CeTi2Ga2Sb (cerium titanium gallium antimonide) (P4mm, no. 99), at a pressure of 2 GPa by DFT (PBE) -> magnetic moment per atom 0.14 μ_B/atom
Zn4WO7 (zinc tungsten oxide) (F-43m, no. 216), (111) biaxial strain, ε = +2% by DFT (PBE) -> calculated lowest direct band-gap energy E_dir 2.766 eV
GeWO5 (Amm2) by DFT (PBEsol) -> E_f -1.79 eV atom⁻¹
Au4NBr (I-4m2, no. 119), in the unit cell of Au4NCl by WC -> D(E) averaged from about 0.2 eV below to about 0.2 eV above EF 0.184 states/eV per atom
Sn3SeTe2 (P-3m1), +2.4% biaxial strain in the (0001) plane, other dimensions held by PET-OMAD-S (machine-learned potential) -> lowest zone-centre optic mode frequency (negative when imaginary) -41.49 cm-1
Na3VS2O9 (P21/m, no. 11) by PBE+U -> cell length a 6.536 Å, length of lattice vector b 6.616 Å, c 9.454 Å, angle β between the conventional lattice vectors a and c 109.5 deg
rhodium (P63/mmc, no. 194) by PBE+SOC (remark: doubtful) -> mean Fermi velocity ⟨vF⟩ 4.125 10⁵ m/s
In4TeSSe2, free-standing 2D crystal by DFT (PBE) -> calculated lowest direct band-gap energy E_dir 1.351 eV
indium monotelluride (P63/mmc, no. 194) by PET-OMAD-S+D3(BJ) (machine-learned potential) -> bulk modulus K 29 GPa [experiment: InTe (I4/mcm): bulk modulus 28.7 GPa (high-pressure diffraction)]
SnS2, sheet by MS2 -> E_vac − E_CBM 5.00 eV
Ge2Sn (Imm2, no. 44) by DFT-LDA (remark: doubtful) -> D(E) averaged from about 0.2 eV below to about 0.2 eV above EF 0.024 states/eV per atom
SnPtS2Se2 (Pm) by MACE-MPA-0+D3(BJ) (machine-learned potential) -> E_f -0.44 eV atom⁻¹
CsCl-type AlRu by PET-OMat-S (machine-learned potential) -> bulk modulus K 195 GPa [experiment: bulk modulus 208 GPa (polycrystal, experimental column of Table 8)]
Zr2SSeTe2 (P3m1), +2% uniaxial strain along [1-100], other dimensions held by PBE+D3(BJ) (remark: doubtful) -> D(E) averaged from about 0.2 eV below to about 0.2 eV above EF 0.183 states/eV per atom
hafnium nitride iodide, free-standing 2D crystal, in-plane εxx = εyy = +2% by DFT (PBEsol) -> lowest zone-centre optic mode frequency (negative when imaginary) 61.97 cm-1
PbSi5N8 (R-3m, no. 166) by mBJ -> effective mass of electrons 0.33 m_0